In experiments on GaP (F-43m), the volume is 20.24 Å³/atom (diffraction). At the PET-OMAD-S (machine-learned potential) level, zinc-blende GaP (space group F-43m) shows an atomic volume of 20.1 Å3/atom.
At the r2SCAN meta-GGA level, MoIr2 (space group Cmcm) shows an atomic volume of 14.5 Å3/atom.
At the HISS level, TiNbRu2 (space group C2/m) shows an atomic volume of 14.8 Å3/atom.
According to r2SCAN meta-GGA, Mg4Te3Se (space group P63mc) has an atomic volume of 31.7 Å3/atom.
At the MACE-MPA-0 (machine-learned potential) level, Ba2RuN2 (space group I4/mmm) shows an atomic volume of 23.6 Å3/atom.
According to GGA-PBEsol, MgCd3Hg2Se6 (space group P3m1) has an atomic volume of 28.1 Å3/atom.
According to r²SCAN+D3(BJ), Sn3SeS5 (space group P3m1) ((0001) in-plane biaxial strain of -0.75%) has an atomic volume of 23.3 Å3/atom.
At the GGA-PBEsol level, SnSi5 (space group I-4m2) (ε_[110] = +3.6%, uniaxial) shows an atomic volume of 22.5 Å3/atom.
At the r2SCAN meta-GGA level, TaNb3C3 (space group R3m) shows an atomic volume of 12.4 Å3/atom.
According to PET-MAD-S 1.6 (machine-learned potential), Ag2SrSnCl6 (space group R3) has an atomic volume of 27.8 Å3/atom.
According to PET-OMat-S (machine-learned potential), Ni2CuGa (space group I-4m2) has an atomic volume of 11.7 Å3/atom.
At the HSE06 hybrid DFT level, GaAsO3 (space group R3m) shows an atomic volume of 12.6 Å3/atom.
At the r2SCAN meta-GGA level, Ir2Rh2Cu (space group Cm) (at 5 GPa) shows an atomic volume of 13.3 Å3/atom.
According to rVV10, ZrIBr2 (space group Ama2) has an atomic volume of 33.2 Å3/atom.
At the r2SCAN meta-GGA level, MgZnSn2As4 (space group I-4) shows an atomic volume of 26.5 Å3/atom.
At the r²SCAN+D3(BJ) level, In3GaSe2S2 (space group R3m) shows an atomic volume of 26.7 Å3/atom.